First-principles data

| compound | symmetry | theory | remark | top optical phonon [cm-1] | experiment |
|---|---|---|---|---|---|
| C₈H₄O₄Sn | C2 | r2SCAN+rVV10 | without LO-TO splitting | 3208 | - |
| MgMn₂O₄ | I4₁/amd | r2SCAN+U | without LO-TO splitting | 673 | - |
| CuU₃O₁₀ | P1̄ | DFT-r2SCAN | without LO-TO splitting | 833 | - |
| C₁₄H₁₆Ag₂F₆N₆O₈S₂ | C2/m | r2SCAN+rVV10 | without LO-TO splitting | 3663 | - |
| Cs₂TaCl₆ | Fm3̄m | r2SCAN+rVV10 | without LO-TO splitting | 337 | - |
| 2H ε-GaSe | - | r2SCAN+rVV10 | without LO-TO splitting | 310 | highest zone-centre phonon 307.1 cm⁻¹ (epsilon (2H) layered polytype, 294 K, Raman scattering) |
| TiW₃ | Immm | DFT-r2SCAN | without LO-TO splitting | 303 | - |
| Sr₂CuF₆ | Pba2 | DFT-r2SCAN | has imaginary modes; without LO-TO splitting | 541 | - |
| Zr6CuBi2 | P-62m | DFT-r2SCAN | without LO-TO splitting | 214 | - |
| MgIrTaO₆ | P4₂nm | DFT-r2SCAN | without LO-TO splitting | 838 | - |
| HfSe₂ | R3̄m | r2SCAN+rVV10 | without LO-TO splitting | 221 | - |
| BaSr₂RhO₆ | P2₁/c | DFT-r2SCAN | has imaginary modes; without LO-TO splitting | 660 | - |
| CoSnF₆ | R3̄ | r2SCAN+U | without LO-TO splitting | 610 | - |
| Cs₃Ag(PO₄)₂ | C2/m | DFT-r2SCAN | has imaginary modes; without LO-TO splitting | 1161 | - |
| Cu₃O₂(AsO₄) | Cmc2₁ | DFT-r2SCAN | without LO-TO splitting | 870 | - |
| Mo₂C | P3̄m1 | DFT-r2SCAN | without LO-TO splitting | 600 | - |